r²SCAN predicts that B3NO6 in C2 has a calculated band gap of 1.58 eV. r²SCAN predicts that tetragonal barium ditelluride (BaTe2) in I4/mcm has a calculated band gap of 0.77 eV. r2SCAN+rVV10 gives K4Mg2TiIrO6F6 in I4/mmm a calculated band gap of 0.80 eV. r2SCAN+rVV10 gives cubic Sc3TiPd4Sb4 in P-43m a calculated band gap of 0.00 eV. r2SCAN+U gives Cr2ZrO4 in I41/a a calculated band gap of 1.57 eV. HSE06 predicts that monoclinic SbAsS3 in P21/c has a calculated band gap of 2.44 eV. Measurements on SbAsS3 (amorphous) find an optical gap of 1.87 eV (film, 298 K, indirect allowed Tauc fit, after 532 nm laser illumination, optical transmission). r²SCAN predicts that tetragonal lead zirconate titanate 50/50 (Pb2ZrTiO6) in I4mm has a calculated band gap of 2.61 eV. r²SCAN gives hexagonal ScZn2 in P63/mmc a calculated band gap of 0.00 eV. HSE06 gives T2-MgAl2C2 in P-3m1 a calculated band gap of 2.49 eV. r2SCANh gives tetragonal barium indium oxide (Ba2In2O5) in I422 a calculated band gap of 1.05 eV. When Ba2In2O5 (Ima2) is measured, the optical gap is 2.94 eV (at an unstated temperature, by diffuse reflectance spectroscopy, on a polycrystal). HSE06 predicts that Cs4SrCdTe4 in I222 has a calculated band gap of 2.82 eV. r²SCAN predicts that monoclinic Hf4NiB in C2/m has a calculated band gap of 0.00 eV. HSE06 predicts that SrMnN in Cmcm has a calculated band gap of 0.00 eV. HSE06 gives monoclinic NaFeO3 in C2/m a calculated band gap of 2.66 eV. r2SCAN+U predicts that InAl2TiO6 in Pna21 has a calculated band gap of 1.56 eV. r²SCAN gives tetragonal HfWRu in I4mm a calculated band gap of 0.00 eV. r²SCAN predicts that orthorhombic Be2GeON2 in Cmc21 has a calculated band gap of 4.81 eV. r²SCAN gives tetragonal Co3Ni2Pd2Cu5 in P4/nmm a calculated band gap of 0.00 eV. r2SCAN+U gives orthorhombic sodium nickel dioxide (NaNiO2) in Pna21 a calculated band gap of 1.93 eV. r²SCAN predicts that orthorhombic Y2Cu2MgS5 in Cmcm has a calculated band gap of 1.50 eV. HSE06 gives Bi4OTe3IF3 in R-3m a calculated band gap of 1.80 eV. r²SCAN predicts that orthorhombic HfCrSn2 in Cmcm has a calculated band gap of 0.00 eV. HSE06 gives cubic perovskite lanthanum aluminium oxide a calculated band gap of 4.86 eV. Experimentally, LaAlO3 (phase not stated) has a band gap of 5.8 eV. r²SCAN predicts that cubic Sc2RhSb in Fm-3m has a calculated band gap of 0.00 eV. HSE06 predicts that rhombohedral Li7PS2 in R-3 has a calculated band gap of 1.58 eV. r2SCAN+U+rVV10 predicts that high-temperature clinoenstatite (magnesium metasilicate) (ISPIN = 1) has a calculated band gap of 5.45 eV. In experiments on MgSiO3 (enstatite, Pbca), the band gap is 8.8 eV (300 K, normal-incidence specular reflectance). HSE06 predicts that tetragonal Cd5Mn2Fe8Ga6S28 in I-42m has a calculated band gap of 1.66 eV. r2SCAN+rVV10 gives monoclinic CaSiAs2S6 in C2 a calculated band gap of 2.38 eV. r²SCAN predicts that Sc2ZnAl3 in Fmmm has a calculated band gap of 0.00 eV. r2SCAN+rVV10 predicts that rhombohedral MgSnSe in R-3m has a calculated band gap of 0.00 eV. G0W0 with spin-orbit coupling predicts that hexagonal plumbous fluoride (PbF2) in P63/mmc has a calculated band gap of 5.92 eV. Experiment gives PbF2 (Fm-3m) a band gap of 5.84 eV (298 K, reflectance). HSE06 with spin-orbit coupling gives triclinic Ag2ZnSiS4 in P1 a calculated band gap of 2.99 eV. In experiments on Ag2ZnSiS4 (monoclinic, Pc), the band gap is 3.28 eV (direct).